PBEsol gives cubic RhPtMnHf (F4̄3m) a formation energy of -0.6 eV/atom.

HSE12s gives rhombohedral ordered AlP₀.₇₅As₀.₂₅ (R3̄m) a lowest optical phonon at the zone centre (negative if imaginary) of 82.34 cm⁻¹.

r²SCAN gives monoclinic ordered Hg₀.₇₅Zn₀.₂₅Te (Pm) a density of 7.258 g/cm³, a mean distance to the nearest neighbour of 2.750 Å, a lattice constant a of 7.500 Å, a lattice constant b of 4.546 Å, a lattice constant c of 7.902 Å and a β of the conventional cell of 90.02 °.

PBEsol predicts that cubic Li₂O (Fm3̄m) (-0.5% axial strain in the [001] direction) has an energy relative to the unstrained cell of 0.213 meV/atom and a uniaxial stress, positive in tension of -1.032 GPa.

r²SCAN gives orthorhombic ordered Hg₀.₈Mg₀.₂Se₀.₈Te₀.₂ (Imm2) (remark: without LO-TO splitting) a highest zone-center phonon frequency of 278 cm-1.

PBEsol gives trigonal YIn₂Sc₃N₆ (P3̄m1) a static dielectric constant of 49.

PET-MAD-S 1.6 (machine-learned potential) gives Hf4RhCd (P4/mmm) a formation energy of -0.4 eV/atom.

evGW0@r2SCAN gives monoclinic In₂TlNaCl₄ (P2/m) a calculated band gap of 2.9 eV.

As measured, NiO (Fm-3m) has an ordered moment of 2 μB (for Ni, bulk). TASK gives cubic NiO (remark: not the ground state) a largest spin moment on one atom of 1.694 μB.

r2SCAN+SOC gives tetragonal Pb₂Ru (I4/mcm) (keeping the RuSn₂ lattice) a density of states within about 0.4 eV of the Fermi level of 0.680 states/eV per atom.

mBEEF predicts that FeRh2In (R-3m) (+1% biaxial strain in the (0001) plane) (remark: not the ground state) has a net magnetic moment of 0.0 μB/atom.

HSE12 gives Cu3O (P-31m) (remark: doubtful) a calculated band gap of 0.5 eV.

r2SCANh predicts that monoclinic SbN (C2/m) has a calculated smallest direct gap of 2.429 eV.

PBEsol gives monoclinic ordered HgS₀.₂₅Se₀.₇₅ (Cm) a calculated band gap of 0.0 eV.

Experiment gives unstrained InP (F-43m) a volume of 25.27 Å³/atom (diffraction). M06-SX predicts that B1 InP (-1.5% axial strain in the [111] direction) has a volume of 20 Å³/atom.

PBEsol predicts that tetragonal AlLaLi₂O₄ (I4̄2m) (+0.8% biaxial strain parallel to (110)) has a calculated band gap of 4.6 eV.

LDA predicts that ScCo2Ag (P4/mmm) has a net magnetic moment of 0.4 μB/atom.

PBEsol predicts that orthorhombic ZnCu₂SiSe₂Te₂ (Fmm2) (under uniaxial strain of +2% in the [001] direction, other dimensions fixed) (remark: doubtful: the gap is so narrow that the bands may be crossed or inverted) has a calculated smallest direct gap of 0.072 eV.

PET-OMat-S (machine-learned potential) predicts that rhombohedral BeCs₄Sb₂ (R3̄m) has a volume of 52 Å³/atom.

LDA gives rhombohedral In₃BiTe₆ (R3m) a density of states within about 0.2 eV of the Fermi level of 0.324 states/eV per atom.

PBEsol+SOC predicts that cubic AlCu₇ (Fm3̄m) (keeping the Rh₇Al lattice) has a density of states within about 0.2 eV of the Fermi level of 0.279 states/eV per atom.

HSE06+D3(BJ) gives Bi4Se3 (R-3m) (on the lattice of Sb4Se3) a calculated band gap of 0.0 eV.

r²SCAN gives tetragonal AuPtCa₂ (P4/mmm) a volume of 22 Å³/atom.

GFN1-xTB (tight binding) gives rhombohedral B₃N₂As (R32) (remark: doubtful: it relaxed to a cell whose proportions differ from the given one's by over 8%) a lowest optical phonon at the zone centre (negative if imaginary) of 31.43 cm⁻¹.